Within r2SCAN+rVV10, orthorhombic GaCa$_{3}$As$_{3}$ [Pnma] is found to have a volume of 24.2 Å³/atom.

Within r2SCAN, monoclinic Nb$_{2}$Ta$_{4}$C$_{5}$ [C2/m] is found to have a volume of 12.0 Å³/atom.

monoclinic FeMnY$_{2}$O$_{6}$ [P2$_{1}$/c] was studied in r2SCAN+U, where its volume equals 11.3 Å³/atom.

mullite-type Ga$_{4}$Bi$_{2}$O$_{9}$ was studied in r2SCAN+rVV10, where its volume equals 12.8 Å³/atom. In experiments on it, the volume is 12.27 Å³/atom (293 K, diffraction).

Within r2SCAN, MgNiSnO4 [Imma] is found to have a volume of 11.4 Å³/atom.

orthorhombic Os$_{3}$Mn$_{5}$ [Cmmm] was studied in r2SCAN, where its volume equals 13.5 Å³/atom.

Within HSE06, rhombohedral GaFe$_{3}$Li$_{4}$O$_{8}$ [R-3m] is found to have a volume of 9.0 Å³/atom.

Within r2SCAN, orthorhombic ordered Cs$_{0.75}$Na$_{0.25}$Pb [Cmcm] is found to have a volume of 45.1 Å³/atom. Experiment gives it a volume of 43.46 Å³/atom (diffraction).

orthorhombic SnMnSrS$_{4}$ [Fdd2] was studied in r2SCAN+rVV10, where its volume equals 25.0 Å³/atom.

trigonal BaSiTeO$_{6}$ [P312] was studied in r2SCAN+rVV10, where its volume equals 13.8 Å³/atom.

Within r2SCAN+D4, orthorhombic PuBr$_{2}$Cl$_{2}$ [Cmmm] is found to have a volume of 32.2 Å³/atom.

monoclinic Na$_{5}$SiP$_{3}$ [P2$_{1}$/c] was studied in r2SCAN, where its volume equals 20.8 Å³/atom.